manganese bromide in P6₃mc, nanosheet, number of layers: 2
functional: LDA
magnetic moment: 1.67 μB/atom

(100)-oriented As₂BaFeMn surface in I4̄m2, thickness t = 5.9 Å
functional: HSE03
magnetic moment: 1.32 μB/atom

TaCo5 in Cmmm, (100) surface, 3.6 Å film
functional: HSE06
magnetic moment: 1.40 μB/atom

(101)-oriented CoMg₂Sc₂ surface in I4/mmm, thickness t = 12.3 Å
functional: HSE06
magnetic moment: 0.14 μB/atom

(101̄1)-oriented Hg₂U surface in P6/mmm, thickness t = 9.8 Å
functional: r²SCAN
magnetic moment: 0.83 μB/atom

(010)-oriented Mo₃Si₄Tb₂ surface in P2₁/c, thickness t = 6.8 Å
functional: PBEsol
magnetic moment: 1.34 μB/atom

K2NiF4-type CrO₄Sr₂
functional: AM05
magnetic moment: 0.28 μB/atom

K2TiF5 in Immm
functional: PBEsol
magnetic moment: 0.12 μB/atom

Fe3Al4 in I4/mmm, (100) surface, 5.9 Å film
functional: r²SCAN
magnetic moment: 0.99 μB/atom

C1b MnPtSn
functional: HSE12s
magnetic moment: 1.48 μB/atom
measured: saturation moment per atom 1.17 μB (ground state)

PdPuZn in Imma
functional: r²SCAN
magnetic moment: 1.96 μB/atom

(101̄1)-oriented Al₂Fe₅ surface in R3̄m, thickness t = 10.2 Å
functional: r²SCAN
magnetic moment: 1.73 μB/atom

(001)-oriented EuNiSi₂ surface in Cmcm, thickness t = 6.0 Å
functional: r²SCAN
remark: not the ground state
magnetic moment: 1.75 μB/atom

HfSe₈Ti₂V in P2/m, nanosheet, number of layers: 2
functional: HSE06+D3(BJ)
magnetic moment: 0.14 μB/atom

rock-salt cerium antimonide
functional: r²SCAN
magnetic moment: 0.49 μB/atom
measured: saturation moment per atom 1 μB (field-aligned paramagnetic phase above the 1/3 plateau, single crystal, SQUID magnetometry)

(101̄1)-oriented Eu₂O₂S surface in P3̄m1, thickness t = 11.9 Å
functional: LDA
magnetic moment: 2.40 μB/atom

AlGe₅Ru₄ in Amm2
functional: PBEsol
magnetic moment: 0.08 μB/atom

Au₄CoRu₄ in I4/mmm
functional: r²SCAN
remark: doubtful: the run may have ended in a false, metastable or unconverged electronic or spin state
magnetic moment: 0.38 μB/atom

EuZn2Sn2 in P4/nmm, (100) surface, 9.1 Å film
functional: r²SCAN
magnetic moment: 1.39 μB/atom

ScTi5Co6 in Immm
functional: PBEsol
magnetic moment: 0.29 μB/atom

dicalcium manganate, slab model of the (010) surface, thickness: approx. 14 Å, indexing: ordered cell, substitution: Pb for outermost Ca
functional: PBEsol+U
magnetic moment: 0.43 μB/atom

(001)-oriented scheelite CrErO₄ surface, thickness t = 5.6 Å
functional: PBEsol
magnetic moment: 0.53 μB/atom

CrCdO6I in P312, (11-20) surface, 10.2 Å film
functional: r²SCAN
remark: not the ground state
magnetic moment: 0.22 μB/atom

CmO₂ in Fm3̄m
functional: HSE06
magnetic moment: 2.00 μB/atom